Compound; Symmetry; Case; Functional; Remark; Result; observed
cubic F6SnTi; Fm-3m; -; PBE0; -; energy of formation -3.11 eV/atom; -
cubic Li2NaSb(111); Fm-3m; -; r²SCAN+rVV10; -; ionization energy 2.60 eV; -
orthorhombic CHfNb; Pmn2_1; Re as a dilute alloying solute; DFT-r2SCAN; -; "heat of solution of Re 0.78 eV; heat of solution of Re at saturation 1.76 eV; change of volume by one atom of Re -5.8 Å³"; -
CdSiN2; Pna21; -; DFT-HSE06; -; net moment 0.00 μB/atom; -
cubic ordered Mg0.75Cd0.25Se; P-43m; -; r²SCAN+rVV10; -; energy of the cheapest swap of two unlike atoms 0.00 eV; -
monoclinic Ca4Hf4O11(101); Pm; -; DFT-r2SCAN; may be polar; surface energy 1.36 J/m2; -
tetragonal ordered Sr0.5Ca0.5S; P4/mmm; -; TDDFT on the F centre (PBE0, in an embedded cluster); -; "mean energy of the F centre's absorption band by TDDFT 2.63 eV; photon energy of the lowest part of the F centre's band by TDDFT 2.49 eV; splitting of the F centre's band by TDDFT 0.40 eV"; -
rhombohedral AlMgO4Sc; R3m; -; DFT-HSE06; -; theoretical least direct gap 6.11 eV; -
orthorhombic AsPSiZn(110); I2_12_12_1; -; DFT-r2SCAN; -; surface energy 0.86 J/m2; -
monoclinic Cd2Hg2Se5Zn; C2; -; DFT-r2SCAN; -; net moment 0.00 μB/atom; -
Sr2CoTaO6; Fm-3m; -; r²SCAN+U; -; volume 11.7 Å³/atom; -
hexagonal Ag2CaPt3; P6/mmm; -; DFT-r2SCAN; -; "density 12.27 g/cm³; energy above competing phases 138 meV/atom; cohesive energy 4.57 eV/atom; states at Fermi level 0.31 per eV per atom"; -
hexagonal In3Pt2Sc3; P-62m; -; DFT-r2SCAN; -; "density 8.92 g/cm³; energy above competing phases -31 meV/atom; cohesive energy 4.79 eV/atom; states at Fermi level 0.56 per eV per atom"; -
trigonal Fe7Ni2; P-3m1; phosphorus in an interstitial position; DFT-r2SCAN; -; "volume that one added P atom takes up 16.8 Å³; change of the cell's net moment with one P atom added -1.21 μB"; -
cubic GaIrLi2; F-43m; pH: 1; a Pourbaix diagram (r²SCAN, with tabulated energies of ions and oxides); -; "driving force to decompose in water at pH 1 and 0.5 V 2.30 eV per atom; share of its atoms other than O and H that dissolve or leave as gas at pH 1 and 0.5 V 75 %; volume of the solids with oxygen that it turns into at pH 1 and 0.5 V, over its own 0.0"; -
Li2O; Pnma; -; DFT-r2SCAN; -; volume 7.6 Å³/atom; Li2O (Fm-3m): volume 8.18 Å³/atom (diffraction)
triclinic Ga16La7O36Zr; P1; -; DFT-r2SCAN; -; energy of formation -2.60 eV/atom; -
monoclinic K4Nb2O7(20-1); C2/m; -; DFT-r2SCAN; -; surface energy 0.26 J/m2; -
tetragonal Ba2O4Ta; I4/mmm; -; DFT-r2SCAN; -; "shear modulus 57 GPa; Young's modulus 148 GPa"; -
orthorhombic ErMgNi; Cmcm; -; DFT-r2SCAN; 4f moments left out; net moment 0.00 μB/atom; -
tetragonal Al2GeN4Zn; I-42m; -; DFT-r2SCAN; -; electronic permittivity by r2SCAN 4.85; -
chalcopyrite As2GeMg; -; -; a search for surface states (r²SCAN); may differ on a face or cut of like energy; theoretical semilocal surface band gap 0.87 eV; -
monoclinic Ag2AlZn2(112); C2/c; -; DFT-r2SCAN; on (112), C next to Zn, O to Al and Zn; "barrier to splitting adsorbed CO2 in r2SCAN 0.45 eV; barrier to splitting gaseous CO2 in r2SCAN 0.352 eV; energy of CO2's fragments side by side in r2SCAN 0.09 eV; transition-state energy for splitting CO2 in r2SCAN 0.35 eV"; -
orthorhombic CrMgO4; Cmcm; -; DFT-r2SCAN; -; bulk modulus 72 GPa; -